Calculated properties

## hexagonal Mg₆CuGa₂ (space group P6̄2m)
PET-OMat-S (machine-learned potential) results
lowest zone-center optical phonon frequency (negative if imaginary): 69.41 1/cm

## monoclinic Y₂H₂TeSe₃ (space group Pm)
HSE06+D3 results
maximum zone-centre phonon frequency ω_max of the modelled cell: 2408 1/cm
mixing enthalpy with respect to P21/m YHSe₂ and P21/m YHTe₂: 25.68 meV atom⁻¹

## Ti3WNi2 (space group P4/mmm)
MACE-MPA-0 (machine-learned potential) results
isotropic shear modulus μ (Hill approximation): 46.75 GPa
VRH-averaged elastic modulus E: 127.4 GPa
elastic tensor component C11: 211.8 GPa
elastic tensor component C12: 142.8 GPa
elastic tensor component C13: 114.5 GPa
elastic tensor component C33: 219.9 GPa

## tetragonal VPdSi₂ (space group P4/mmm)
PET-OMAD-S (machine-learned potential) results
remark: without LO-TO splitting
highest optical phonon frequency at Γ: 343 1/cm

## tetragonal TaRh₂Al (space group I4/mmm)
DFT (PBEsol) results
bulk resistivity at room temperature: 35.4 micro-ohm cm

## cubic ScCu₄Cd (space group F4̄3m)
PET-MAD-S 1.6 (machine-learned potential) results
average volume per atom: 14.2 Å3/atom

## tetragonal Fe₂CrCSn (space group P4/mmm), under uniaxial strain of +1.5% in the [001] direction
HSE06 hybrid DFT results
remark: doubtful; without LO-TO splitting
highest optical phonon frequency at Γ: 594 1/cm

## rhombohedral CuAlSi₂O₆ (space group R32)
DFT (PBEsol) results
lowest zone-center optical phonon frequency (negative if imaginary): -307.1 1/cm

## Cu3Au-type PdCu₃, at 1.5 GPa
HSE06 hybrid DFT results
lowest zone-center optical phonon frequency (negative if imaginary): 145.8 1/cm

## orthorhombic RuAl₃ (space group Cmcm)
r2SCAN meta-GGA results
bulk resistivity at room temperature: 29.1 micro-ohm cm

## tetragonal BaZnGa₂Al (space group I4̄m2), under uniaxial strain of +1% in the [001] direction
PET-MAD-S 1.6 (machine-learned potential) results
average volume per atom: 22.3 Å3/atom

## LaRuSi (space group P4/nmm)
DFT-LDA results
density of states N(E) averaged over approximately EF ± 0.2 eV: 0.729 states/eV per atom

## trigonal NiWTe (space group P3m1)
optB88-vdW results
remark: without LO-TO splitting
highest optical phonon frequency at Γ: 184 1/cm

## orthorhombic B₄P₃N (space group Imm2), +1% equibiaxial strain in (010)
rVV10 results
lowest zone-center optical phonon frequency (negative if imaginary): 60.42 1/cm

## orthorhombic InGaS₃ (space group Cmc2₁), under uniaxial strain of -3% in the [100] direction, other dimensions fixed
MACE-MPA-0+D3(BJ) (machine-learned potential) results
lowest zone-center optical phonon frequency (negative if imaginary): 46.18 1/cm

## tetragonal BaWSe₄ (space group I4₁/amd), +2% biaxial strain in (001), no Poisson relaxation
SCAN+rVV10 results
computed Eg: 1.28 eV

## monoclinic Ag₂CdSnS₂Se₂ (space group C2)
HISS results
hole effective mass mh* harmonically averaged over directions: 0.400 m_0

## rhombohedral CaIn₂TiO₆ (space group R3)
HSE12 results
computed Eg^dir: 4.838 eV

## triclinic Na₂Au₂Ba₂Te₃Se (space group P1)
PET-OMat-S (machine-learned potential) results
formation energy: -1.08 eV atom⁻¹

## trigonal SrGaPO (space group P3m1)
TASK results
effective mass of electrons: 0.30 m_0

## tetragonal TiRhCu₂ (space group I4/mmm)
r2SCAN meta-GGA results
density of states N(E) averaged over approximately EF ± 0.2 eV: 0.400 states/eV per atom
average band velocity magnitude at EF: 4.043 10⁵ m/s

## TaAs (space group I41md), at 4 GPa
DFT (PBEsol) results
unit cell dimension a: 3.416 Å
c: 11.48 Å
D_calc: 12.69 g/cm³
mean nearest-neighbour distance: 2.579 Å
smallest first-neighbour distance of tantalum: 2.579 Å
maximum distance from Ta to its first-shell neighbors: 2.590 Å
experiment: TaAs (tetragonal NbAs-type, I41md) at ambient pressure: a = 3.437, c = 11.646 Å (300 K, powder XRD)

## Y6SbAs3Se2 (space group C2)
DFT (PBEsol) results
density of states N(E) averaged over approximately EF ± 0.4 eV: 0.289 states/eV per atom

## monoclinic Mg₂Zn₂S₃Se (space group Pm), under uniaxial strain of +1.6% in the [010] direction, other dimensions fixed
r2SCAN-L results
strain energy Es: 1.527 meV atom⁻¹
σ (uniaxial, tension positive): 1.556 GPa

## monoclinic Ba₄S₃O (space group C2/m)
DFT (PBEsol) results
transverse acoustic velocity vT in polycrystalline form: 1.956 km/s
Debye characteristic temperature from elastic data: 214.6 K

## monoclinic Fr₄SeS₅ (space group Cm)
r2SCAN meta-GGA results
maximum zone-centre phonon frequency ω_max of the modelled cell: 461.4 1/cm
mixing enthalpy with respect to Cmc21 Fr₂Se₃ and Cmc21 Fr₂S₃: -0.355 meV atom⁻¹

## orthorhombic Mn₂Al (space group Fmmm)
r2SCAN meta-GGA results
remark: doubtful: a missing or small moment may come from starting with too little spin, or none
density of states N(E) averaged over approximately EF ± 0.4 eV: 0.789 states/eV per atom

## L21 TaCo₂Ga
v2-sregTM results
density of states N(E) averaged over approximately EF ± 0.2 eV: 0.214 states/eV per atom
average band velocity magnitude at EF: 4.537 10⁵ m/s
DOS spin polarization near EF: 99.97 %
largest single-site spin moment (m_max): 1.064 Bohr magnetons

## triclinic SnZrICl₅ (space group P1)
r2SCAN meta-GGA results
static relative permittivity: 14.6

## tetragonal Al₄SnSb (space group P4/mmm)
HSE06 hybrid DFT results
lowest zone-center optical phonon frequency (negative if imaginary): -35.85 1/cm

## h-boron nitride (space group P6₃/mmc)
r2SCAN+rVV10 results
unit cell dimension a: 2.501 Å
D_calc: 2.332 g/cm³
mean nearest-neighbour distance: 1.444 Å
minimum B–neighbor distance d_min: 1.444 Å
experiment: a = 2.504, c = 6.674 Å (hexagonal, graphite-like), density = 2.25 g/cm³ (graphite-like, crystal specific gravity)

## gamma-silicon nitride, under uniaxial strain of +3% in the [111] direction
PET-OMat-S (machine-learned potential) results
strain energy Es: 16.21 meV atom⁻¹
σ (uniaxial, tension positive): 20.18 GPa